Calculated properties

* willemite-II Si₃N₄ (I4̄3d, no. 220): PBEsol (remark: without LO-TO splitting) highest-frequency Γ mode without LO–TO splitting 921 cm⁻¹ [experimental value: Si3N4 (P63/m): highest zone-centre phonon 1047 cm⁻¹ (Raman)]
* ordered Cu₃Sn₀.₅Ge₀.₅ (Pmm2, no. 25), +1.6% uniaxial strain along [010]: PBE lattice parameter a 4.264 angstrom, unit-cell edge length b 5.627 angstrom, c 4.635 angstrom, mass density 8.550 g/cm^3, mean NN distance 2.630 angstrom, minimum first-shell coordination distance d_min of Ge 2.624 angstrom
* 14H-SiC (P3m1), -0.8% biaxial strain in the (0001) plane: MACE-MPA-0 (machine-learned potential) strain energy Es 2.432 meV/atom, avg. in-plane stress (+ = tension) -4.661 GPa
* silver chloride AgCl (P6₃mc, no. 186): GFN1-xTB (tight binding) volume 27.7 A^3/atom [experimental value: AgCl (Fm-3m): volume 21.33 Å³/atom (diffraction)]
* GeSc₂Se₄, ultrathin sheet, +1.5% biaxial strain in its plane: HSE06 (remark: doubtful) E_vac − E_CBM 4.64 eV
* ordered Mg₀.₅Cd₀.₅Ag (Fm3̄m, no. 225): vdW-DF-C09 electronic density of states near the Fermi level (within about 0.2 eV) 0.260 states/eV per atom, avg. Fermi velocity vF 13.93 10⁵ m/s, GH 29.23 GPa, VRH-averaged elastic modulus E 78.75 GPa, C11 96.70 GPa, C12 80.56 GPa
* Zr2CN (C2/m), +1.2% biaxial strain in the (001) plane: PET-MAD-S 1.6 (machine-learned potential) strain energy Es 5.546 meV/atom, avg. in-plane stress (+ = tension) 5.714 GPa
* yttrium tantalum chloride YTaCl₈ (P2, no. 3): PBEsol (remark: doubtful) hole effective mass (harmonic mean over directions) 2.466 m_0
* ordered Mg₀.₅Zn₀.₅O (P3m1, no. 156), +1.5% biaxial strain in the (0001) plane: PBEsol hole effective mass (harmonic mean over directions) 0.821 m_0, strain energy Es 3.926 meV/atom, avg. in-plane stress (+ = tension) 3.684 GPa
* CdSn₃S₂Se₂ (R3̄m, no. 166), +1% biaxial strain in the (0001) plane: LDA calculated energy gap 0.00 eV
* skutterudite-type NiSb₃: optB86b-vdW electronic density of states near the Fermi level (within about 0.4 eV) 0.512 states/eV per atom
* antiperovskite Cr3GaN (Pm-3m), -1.2% biaxial strain in the (001) plane: SevenNet-0 (machine-learned potential) (remark: without LO-TO splitting) highest-frequency Γ mode without LO–TO splitting 646 cm⁻¹